According to DFT (PBEsol), ZrAl2SrO6 (R32, #155) (remark: doubtful: it includes the strain energy of another functional's geometry) has a ΔHf of -3.20 eV per atom. According to DFT (PBEsol), CaCu5-type LaNi5 (P6/mmm) has an atomic volume of 13.7 Å^3/atom. In the lab, it shows a volume of 14.46 Å³/atom (diffraction). According to HSE06@PBE, cubic perovskite AlLaO3 (+1% (001) biaxial strain) has a calculated band-gap energy of 4.98 eV. In the lab, unstrained AlLaO3 (R-3c) shows a band gap of 5.6 eV (single crystal, optical measurement). At the DFT (PBE) level, V6BC3 (P-3m1, #164) shows a cell parameter a of 2.942 Å and a cell length c of 27.66 Å. At the r2SCAN meta-GGA level, Ti2CaSrO6 (P4mm, #99) (+3.6% (001) biaxial strain) shows an electron effective mass of 0.65 m_e. According to DFT (PBE), ZnNiPdCu (F-43m, #216) has a ΔHf of -0.22 eV per atom. According to r2SCAN meta-GGA, wurtzite MgO (P63mc) (remark: doubtful) has an atomic volume of 11.7 Å^3/atom. In experiments on MgO (Fm-3m), the volume is 9.35 Å³/atom (300 K, diffraction). According to GW (G0W0 from PBE), GaAlBN3 (P3m1) has a calculated band-gap energy of 4.01 eV. According to DFT (PBEsol), AgCrS2 (R3m) (spins alternating (10-11) planes) has a magnetic moment per atom of 0.00 μ_B/atom. According to PBE+U, Al2Fe2MnO7 (Cc, #9) has a maximum site-projected spin moment of 4.620 μB. According to DFT (PBE), Ir3Co5Si8 (Cm) has a ΔHf of -0.58 eV per atom. At the r2SCAN meta-GGA level, Au9InSn2 (P2) (+2.4% biaxial strain in the (001) plane) shows an atomic volume of 19.1 Å^3/atom.